Simulation summary

1. PtIrSr2 (space group R3m, rhombohedral), on the lattice of Sr2IrNi: DFT-LDA average DOS within approximately ±0.2 eV of the Fermi level 0.952 states/eV per atom, average v_F 3.303 10⁵ m/s
2. cadmium tin diarsenide (CdSnAs2) (space group Ama2, orthorhombic), -1.5% biaxial strain in the (001) plane: hybrid DFT (HSE06) (remark: doubtful) calculated band gap 0.3 eV; vs experiment: unstrained CdSnAs2 (I-42d): band gap = 0.27 eV (300 K, reflectance spectra)
3. C10H3Br2Cl2IN2 (space group P1, triclinic), at 2 GPa: r2SCAN+rVV10 directional harmonic mean hole mass ⟨1/m_h*⟩⁻¹ 4.171 m_0
4. In3BN2P2 (space group P3m1), at 6 GPa: TM average DOS within approximately ±0.2 eV of the Fermi level 0.111 states/eV per atom
5. Al2PAs (space group P1, triclinic): mBJ effective mass of electrons 0.35 m_0
6. BiIn4Te3 (space group I4/mmm, tetragonal): DFT (PBEsol) ΔH_f -0.2 eV/atom
7. PtYb (space group Pm-3m, cubic), +1.2% biaxial strain in the (111) plane: DFT (r2SCAN) (remark: doubtful: the average over energy may be far from the value at the Fermi level itself, and can even change the other way) average DOS within approximately ±0.2 eV of the Fermi level 9.555 states/eV per atom
8. L12 InNi3, +3.6% shear strain between [110] and [001]: PBEsol+SOC average DOS within approximately ±0.2 eV of the Fermi level 1.052 states/eV per atom, max. atomic spin moment m_s 0.248 Bohr magnetons, magnitude of the largest atomic orbital magnetic moment 0.021 Bohr magnetons
9. Pb2HgCa4 (space group R-3m, rhombohedral): hybrid DFT (HSE06) average volume per atom 33 A^3/atom
10. Zn2PbCaO2S2 (space group P3m1, trigonal): vdW-DF3-opt2 effective mass of electrons 0.28 m_0
11. Al7P6Sb (space group Cm, monoclinic), +0.75% uniaxial strain along [010]: hybrid DFT (HSE06) calculated band gap 1.3 eV
12. MnZnAsO (space group P4/nmm, tetragonal), spins up-down-up-down: DFT-LDA max. atomic spin moment m_s 3.281 Bohr magnetons, relative total energy (ferromagnetic start = 0) -68.44 meV per Mn atom
13. C8H4As2 (space group P21/c, monoclinic), at 4 GPa: HSE06+D3 average volume per atom 12 A^3/atom
14. ZrHf2SeTe5 (space group P3m1, trigonal): r2SCAN+rVV10 average DOS within approximately ±0.2 eV of the Fermi level 0.184 states/eV per atom
15. NiPd5Mn6 (space group Immm, orthorhombic): PET-OMat-S (machine-learned potential) (remark: not the ground state) frequency of the lowest Γ-point optical mode (negative values denote imaginary frequencies) 75.39 cm⁻¹
16. In2Ti6N (space group P-3m1, trigonal): DFT (r2SCAN) average volume per atom 16 A^3/atom
17. TaNO2F6 (space group C2/m), at 1 GPa: DD-PBE0 calculated band gap 9.4 eV
18. Sn6AuCu3 (space group R-3m, rhombohedral), -3% uniaxial strain along [0001]: r2SCAN+SOC average volume per atom 21 A^3/atom
19. C6H16B2Cl4N2 (space group P-1, triclinic), +1.5% biaxial strain in the (001) plane: HSE06+D3 calculated minimum direct band gap 7.513 eV
20. Cu4PbSrO6 (space group C2/m, monoclinic): GAM ΔH_f -0.8 eV/atom
21. Ga4N3P (space group R3m, rhombohedral), at 8 GPa: MN15-L average DOS within approximately ±0.2 eV of the Fermi level 0.052 states/eV per atom
22. C14H14B2N2O12Pt (space group P-1, triclinic), at 3 GPa: DFT-LDA calculated band gap 1.1 eV
23. In6GaP7 (space group R3): GAM directional harmonic mean hole mass ⟨1/m_h*⟩⁻¹ 0.191 m_0
24. BaNiSn3 (space group I4mm): DFT (r2SCAN) unit-cell parameter a 4.840 Å, c lattice constant 10.95 Å, ρ 7.150 g/cm³, nearest-neighbor distance averaged over all atoms 2.770 Å; vs experiment: a = 4.82 Å (single crystal, single-crystal X-ray diffraction)